Ru2BaGe2 (Fddd, No. 70), (010) facet, 15.7 Å thin film / HSE06 / electron work function 3.82 eV
PtRh2Mg6 (P-3m1, No. 164), Ni_{Rh} defect, 1-in-8 replacement / r2SCAN / substitution energy E_sub 1.22 eV
BiIn2Se4 (Imma, No. 74) / SevenNet-0 (machine-learned potential) / arithmetic mean of the Voigt and Reuss shear moduli 7.72 GPa / aggregate Young's modulus Y (VRH) 21.83 GPa / highest Γ-point phonon frequency of the simulation cell 160.2 cm^-1 / Poisson's ratio (Voigt–Reuss–Hill average) 0.414 / longitudinal wave velocity of the polycrystalline aggregate 2.994 km/s / transverse wave speed cT in a polycrystalline solid 1.147 km/s
Pb5Se2Te3 (I4/mmm), (100) surface, 8.9 Å film / PBEsol / E_vac − E_VBM 4.71 eV
Cu4Au (I4/m, No. 87), (110) facet, 12.4 Å thin film / PBEsol / calculated bandgap 0.00 eV
ZnAu8Hf2 (Immm, No. 71), (001) facet, 19.0 Å thin film / HSE06 / electron work function 4.20 eV
ordered PtSe1.4Te0.6 (P3m1, No. 156), V_{Pt}[0] defect (site 2 of 5), 45-atom host supercell, chemical potentials taken from the elemental phases / rev-vdW-DF2 (remark: doubtful) / energy of formation 1.92 eV
scandium orthoaluminate perovskite, As_{Sc} defect, 1-in-8 replacement / PET-OMat-S (machine-learned potential) / substitution energy E_sub 6.82 eV
ScAuSnS2Se (Cmcm), Ag substituting for Au, 1 in 6 / PBEsol / substitution energy E_sub 0.00 eV
CuAu (I4_1/amd, No. 141), (001) facet, 12.0 Å thin film / HSE06 (remark: doubtful) / DOS within ~0.2 eV of EF 0.273 states/eV per atom
orthorhombic NiGe (Pnma), (110) surface, 7.2 Å film / PBEsol / surface formation energy 1.81 J/m²
Cu3Pd4Pt (Pmma, No. 51), V_{Pd}[0] defect (site 2 of 2), simulation box of 32 atoms / HISS / DOS within ~0.4 eV of EF 0.418 states/eV per atom
Ni4PdMn (F-43m, No. 216), Ni_{Pd}[0] defect, simulation box of 24 atoms / r2SCAN / DOS within ~0.4 eV of EF 1.078 states/eV per atom / near-EF spin polarization -66.09 % / net spin magnetic moment per cell 27.57 Bohr magnetons / maximum spin magnetic moment on a single atom 4.062 Bohr magnetons
Y3Lu3Ru4Ni2 (I4/mmm) / vdW-DF2 (remark: doubtful: it includes the strain energy of another functional's geometry) / enthalpy of formation -0.50 eV atom⁻¹
Mo2W3NbC3 (P3m1, No. 156) / r2SCAN+rVV10 / DOS within ~0.4 eV of EF 0.417 states/eV per atom
MgLa3In12 (P4/mmm), Hf substituting for La (site 1 of 2), 1 in 6 / r2SCAN+SOC / DOS within ~0.4 eV of EF 0.434 states/eV per atom
CaSi3 (I4/mmm, No. 139), Sc_{Ca} defect (17-fold site), 1-in-16 replacement / PET-OMAD-S (machine-learned potential) / substitution energy E_sub -0.05 eV
NiCo2TaSi5 (P3m1, No. 156), (11-20) facet, 3.8 Å thin film / PBEsol / nearest-neighbor distance averaged over all atoms 2.302 Å / distance between the top and bottom atomic planes of the slab 2.341 Å / minimum atomic pair distance r_min 2.284 Å
SnTi2 (P6_3/mmc, No. 194), Lu_{Ti} defect (11-fold site), dopant: Lu, 25% / r2SCAN / DOS within ~0.4 eV of EF 0.906 states/eV per atom
Ga2Zn2MgBa (P-3m1, No. 164), V_{Ga}[0] defect, simulation box of 24 atoms / HSE06 / DOS within ~0.4 eV of EF 0.378 states/eV per atom
NbTiBa2O6 (Fm-3m, No. 225) / r2SCAN / a-axis lattice constant 8.098 Å
K2NaNbO4 (I-4), (100) surface, 8.6 Å film / r2SCAN (remark: doubtful: it includes the strain energy of another functional's geometry) / surface formation energy 0.47 J/m²
BaI2O6 (C2/c, No. 15), (110) facet, 12.3 Å thin film / SevenNet-l3i5 (machine-learned potential) / surface formation energy 0.23 J/m²
AlTiN (I-4m2, No. 119), (100) facet, 6.2 Å thin film / HSEsol / calculated bandgap 0.00 eV
SrLiP (P-6m2, No. 187), La_{Sr} defect, 1-in-8 replacement / r2SCAN / a-axis lattice constant 4.274 Å / unit-cell parameter c 4.238 Å / average distance from the impurity site to the 12 nearest atoms 3.227 Å / relative change in mean atomic volume -0.702 %
TlCs2Sb (Imm2, No. 44), Si_{Sb} defect, 1-in-9 replacement / r2SCAN / substitution energy E_sub 2.09 eV
MoRu4Ni3 (Pmm2) / vdW-DF2 / enthalpy of formation 0.07 eV atom⁻¹
CsPdBr3 (C2/m), (010) surface, 21.4 Å film / rev-vdW-DF2 / E_vac − E_VBM 6.13 eV
SnIn (Pmmn, No. 59), Zn_{In} defect, dopant: Zn, 25% / PBEsol / DOS within ~0.4 eV of EF 0.474 states/eV per atom
Y2RuNi3Ga4 (P-4m2), neutral Ni vacancy (4-fold site), 30-atom cell, from the pure elements / HSE06 (remark: doubtful: it includes the strain energy of another functional's geometry) / energy of formation 1.68 eV
AlSr3O4H (I4/mcm, No. 140), N_{O} defect, 1-in-16 replacement / PBEsol / net spin magnetic moment per cell 1 Bohr magnetons / maximum spin magnetic moment on a single atom 0.577 Bohr magnetons
Cu2GaAlO4 (P-3m1) / HSE06 / calculated max. energy gap near EF 2.886 eV / calculated energy gap between occupied and unoccupied states 2.886 eV [measured: CuAl0.5Ga0.5O2 (alloy, R-3m): band gap 2.84 eV (optical absorption)]